DFT results

rhombohedral Ba2MgC6O6N6 (R-3) / a hybrid's calculation of manganese's light (HSE06 ΔSCF on r²SCAN+U's structure, scaled to measurement) / E_em(Mn²⁺): 2.01 eV
tetragonal LuGaGe2 (P4/mmm) / r²SCAN / ΔE_f: -0.4 eV atom⁻¹
orthorhombic PbZn2GeN4(010) surface (Pmn2_1) / the study of adsorption in HSE06+D4 (starting from r²SCAN's structures) / HSE06-D4 adsorption energy of CO: -1.57 eV
Hf3ZrN (Pmn21), (010) surface / r²SCAN (remark: on (010), next to Hf and Zr) / E_ads(dissociated H2, adjacent fragments, r2SCAN): -2.24 eV
rhombohedral Sr3Ga2O6 (R-3c) / r²SCAN / ΔE_f: -2.6 eV atom⁻¹
Y24Al7IrO48 (P1) / r²SCAN / calculated density: 5.19 g cm⁻³ / energy relative to the most stable decomposition products: 50 meV atom⁻¹ / E_coh: 6.97 eV atom⁻¹
rhombohedral GaAlSb2 (R3m) / the study of doping limits (r²SCAN, against HSE06's band edges) / depth of the n-type pinning level below the bottom of the conduction band: -0.36 eV / p-type dopability limit above the valence band edge: -0.70 eV
cubic Sr16Al24CO48Se3 (F-43m) / r²SCAN / calculated density: 3.17 g cm⁻³ / E_coh: 6.05 eV atom⁻¹ / N(E_F): 0.166 per eV per atom
Pd2Al (Pnma) / r²SCAN / modulus of rigidity (G): 57 GPa / Young's modulus of elasticity: 154 GPa
tetragonal W2CuAl5 (P-4m2) / r²SCAN / calculated density: 8.19 g cm⁻³ / energy relative to the most stable decomposition products: 3 meV atom⁻¹ / E_coh: 4.93 eV atom⁻¹ / N(E_F): 0.08 per eV per atom
triclinic ScPS4(010) surface (P-1) / r²SCAN+rVV10 / specific surface energy: 0.2 J/m²
Hf3Al3C5 (P63/mmc) / GGA-PBEsol / modulus of rigidity (G): 168 GPa / Young's modulus of elasticity: 398 GPa